Calculations on trigonal InAlP₂ (indium aluminum phosphide) (P3m1, no. 156) (-1% biaxial strain in the (11-20) plane) with DFT-PBEsol yield a lowest optical phonon at the zone centre (negative if imaginary) of 69.33 cm⁻¹, a mean electronic relative permittivity of 9.319 and a long-wavelength refractive index (mean over directions) of 3.053. Measurements on InAlP2 (alloy, F-43m) find a refractive index of 2.9251 (film, at 1735.21 nm, spectroscopic ellipsometry at 1.735 µm).